Calculated properties

DFT (PBE) predicts that Al1 Co4 In1 Ru2 [No. 166] has a magnetic moment of 1.08 μB/atom.
DFT (PBEsol) predicts that a sheet of SnVS2Se2 has a magnetic moment of 0.09 μB/atom.
DFT (PBE) predicts that colquiriite-type LiCaCrF₆ (magnetic moments reversed on every other (0001) plane) has a magnetic moment of 0.00 μB/atom.
PBE+U predicts that K2Co3SnF12 [R-3m] has a magnetic moment of 0.17 μB/atom.
r2SCAN meta-GGA gives Al1 Co3 [No. 221] a magnetic moment of 1.12 μB/atom.
DFT (PBEsol) gives FeMnAs [P42/nmc] (on the lattice of LiMnAs) a magnetic moment of 0.93 μB/atom.
RPBE predicts that Bi1 Br1 Mn2 [No. 156] (with the lattice vectors of Mn₂BiCl) has a magnetic moment of 0.00 μB/atom.
PBE+U predicts that KV3O8 [P21/m] has a magnetic moment of 0.00 μB/atom.
r2SCAN meta-GGA gives O4 Ta1 Ti1 [No. 109] a magnetic moment of 0.17 μB/atom.
DFT (PBEsol) predicts that spinel Sc₂MnSe₄ (under uniaxial strain of -1.5% in the [001] direction) has a magnetic moment of 0.71 μB/atom. As measured, unstrained Sc2MnSe4 (Fd-3m) has a saturation moment per atom of 0.6786 μB (single crystal, in a saturating field, 0.5 K, pulsed-field magnetization to 23 T).
DFT (PBEsol) predicts that Fe1 Mn1 O6 Sr2 [No. 225] has a magnetic moment of 0.69 μB/atom.
r²SCAN+rVV10 gives Mg7 Ti1 [No. 225] a magnetic moment of 0.25 μB/atom.
PW91 predicts that Mo3Fe3Sn2 [R-3m] has a magnetic moment of 0.66 μB/atom.
DFT (PBEsol) gives Au7 Fe1 [No. 229] a magnetic moment of 0.41 μB/atom.
DFT (PBEsol) gives a two-dimensional crystal of Br4 Co1 Ni1 a magnetic moment of 0.82 μB/atom.
DFT (PBEsol) predicts that Au1 Ni3 [No. 44] (biaxial ε∥ = +1.5%, (010) plane) has a magnetic moment of 0.40 μB/atom. In experiments on unstrained Ni0.75Au0.25 (alloy, Fm-3m), the saturation moment per atom is 0.32 μB (quenched solid solution, from saturation magnetisation extrapolated to 0 K).